Simulation summary

## UCoAl (No. 189), +2.25% biaxial strain in the (0001) plane
PET-OMat-S (machine-learned potential) results
volume per atom: 17.0 Å³/atom

## HfVF6 (I4/mmm)
r²SCAN results
volume per atom: 16.6 Å³/atom
expt.: HfVF6 (Fm-3m): volume 16.25 Å³/atom (diffraction)

## C₁₄H₁₄N₄O₆ (No. 2)
HSE06+D3(BJ) results
remark: doubtful: the cell isn't fully relaxed
volume per atom: 9.0 Å³/atom
expt.: volume 9.09 Å³/atom (100 K, diffraction)

## Ta₅Rh (No. 65), +3% uniaxial strain along [100], other dimensions held
BEEF-vdW results
remark: doubtful: the average over energy may be far from the value at the Fermi level itself, and can even change the other way
electronic DOS in a window of about ±0.2 eV centered on the Fermi energy: 0.797 states/eV per atom

## Co4P6N12O (I-43m)
PET-OMat-S (machine-learned potential) results
remark: not the ground state
isotropic shear modulus μ (Hill approximation): 76.38 GPa
E_VRH: 196.0 GPa
stiffness matrix element C11: 231.5 GPa
stiffness matrix element C12: 110.5 GPa
stiffness matrix element C44: 89.24 GPa
Hill-averaged Poisson ratio: 0.283

## Cr4SbP7 (P1), at 10 GPa
GGA-PBEsol results
volume per atom: 12.5 Å³/atom

## Mn₃S₂Se (No. 186)
revTPSS results
highest spin moment of any atom: 4.455 μ_B

## NbRh2Fe (P4/mmm)
rVV10 results
formation energy: -0.21 eV atom⁻¹